Calculated properties

r²SCAN gives a neutral gallium monovacancy in orthorhombic LaGaTe2 (Pmc21) (gallium-rich environment) a defect formation enthalpy ΔH_f of 1.5 eV. r²SCAN gives tetragonal YZnAsO (P4/nmm) a largest principal effective mass of holes of 1.92 m₀, a separation ΔE between the top valence band and the next lower band at the hole band edge of 0.68 eV, a minimum splitting between the top two valence bands near the VBM of 0.00 eV and a splitting between the spin-up and spin-down valence band maxima of 0.00 eV. r²SCAN gives LiZnN (F-43m) a volume of 10 A^3/atom. In experiments on it, the volume is 9.67 Å³/atom (diffraction). HSE06, as a correction to r2SCAN+rVV10 predicts that the (130) facet of orthorhombic CuCdGaS3 (C2221) has a HSE06 ionisation potential (IP) for the lowest-energy facet of 5.97 eV and an electron affinity χ calculated with HSE06 of 3.93 eV. r2SCAN+rVV10 gives the (010) facet of orthorhombic La5Sb4Te (Immm) a γ_surf of 0.7 J/m². r²SCAN predicts that monoclinic W23RuRh48 (Pm) has a bulk modulus K of 310 GPa. r²SCAN gives a neutral Zr vacancy in ZrPdSn (F-43m) a M_tot(with vacancy) − M_tot(pristine) of 0.00 μB. r²SCAN gives hexagonal CaIn2As2 (P63/mmc) a ρ_calc of 5.19 g/cc, an energy relative to competing phases of -55 meV atom⁻¹ and a cohesive energy of the solid of 3.30 eV/atom. r2SCAN+rVV10 gives orthorhombic GeSeCl2 (Pnna) a volume of 29 A^3/atom. r²SCAN gives beta-tungsten monocarbide an E_form of 0.3 eV/atom. Measurements on WC (P-6m2) find a formation enthalpy of -37.7 kJ/mol (298 K). r²SCAN gives orthorhombic cobalt monoboride (Pnma) a ρ_calc of 7.67 g/cc, an energy relative to competing phases of -128 meV atom⁻¹, a cohesive energy of the solid of 5.75 eV/atom and a Fermi-level density of states of 0.11 per eV per atom. Experiment gives it a density of 7.32 g/cm³ (orthorhombic). r²SCAN predicts that orthorhombic YZr4N6 (Cmcm) has a surface energy γ of the lowest-energy face in its most stable termination at the nitrogen-rich limit of 1.33 J/m² and a work function of the most stable termination of the lowest-energy surface in the N-rich limit of 3.67 eV. r²SCAN gives the (11-22) facet of hexagonal Hf5Si3 (P63/mcm) a γ_surf of 2.0 J/m². r²SCAN gives tetragonal Ca2PbN2 (P42/mbc) an E_form of -0.6 eV/atom. r2SCAN+rVV10 gives the (110) facet of monoclinic titanium tetranitrate (P21/c) a γ_surf of 0.1 J/m². r2SCAN+D4 predicts that orthorhombic germanium(II) sulfide (Pnma) has a ρ_calc of 4.09 g/cc and an energy relative to competing phases of 16 meV atom⁻¹. When it is measured, the density is 4.24 g/cm³ (orthorhombic, single crystal, calculated from X-ray cell). r2SCAN+rVV10 predicts that a neutral Ge vacancy in stannite Cu2HgGeTe4 (I-42m) (Ge-rich) has a defect formation enthalpy ΔH_f of 1.5 eV. r²SCAN predicts that Ga2O3 (Pbcn) has an E_form of -2.0 eV/atom. As measured, Ga2O3 (C2/m) has a formation enthalpy of -1089 kJ/mol, or -2.257 eV/atom (298.15 K). r²SCAN gives monoclinic magnesium aluminium oxide (P21/c) a bulk modulus K of 107 GPa. When MgAl2O4 (cubic, Fd-3m) is measured, the bulk modulus is 195 GPa (polycrystal, 293 K). r²SCAN gives In3VO6 (Ia-3) a volume of 12 A^3/atom. r2SCAN+rVV10 gives triclinic AgIn15Se16S8 (P1) an E_form of -0.5 eV/atom. GW (G0W0@r2SCAN) gives CsSnSbTe3 (P21/m) (start: r²SCAN) a calculated energy band gap of 1.3 eV. r²SCAN predicts that the (100) facet of cubic RhNb31N32 (Pm-3m) has a γ_surf of 1.0 J/m². PET-MAD predicts that the (0001) facet of rhombohedral Zr2Zn3Al (R-3m) has a machine learning force field (MLFF) energy of nondissociative CH4 adsorption at MLFF-relaxed geometries of -0.54 eV. r²SCAN gives hexagonal YPd2Al3 (P6/mmm) a ρ_calc of 6.07 g/cc, an energy relative to competing phases of -35 meV atom⁻¹, a cohesive energy of the solid of 4.75 eV/atom and a Fermi-level density of states of 0.37 per eV per atom. r2SCAN+rVV10, against HSE06's band edges gives an iron-on-aluminum substitution in cubic InAl3Sb4 (P-43m) an acceptor ionization energy of 0.53 eV and a deepest defect transition level, from the nearer of the VBM and CBM of 0.53 eV. r²SCAN predicts that the (31-1) facet of monoclinic Nb5C2 (C2/c) has a γ_surf of 2.7 J/m². r²SCAN predicts that 1:2 ordered perovskite barium cobalt niobate has a volume of 14 A^3/atom. r²SCAN gives triclinic Sr2La8TiSi5O26 (P1) a calculated energy band gap of 4.8 eV. r²SCAN gives hexagonal SmZn3P3 (P63/mmc) (remark: 4f moments left out) a net spin moment of 0.0 μB per atom. r²SCAN gives tetragonal Ce2Cu2As3O (P4/nmm) a volume of 18 A^3/atom. GGA-PBEsol gives cubic LiMgPtAl (F-43m) a G of 51 GPa and a Young's modulus of 131 GPa.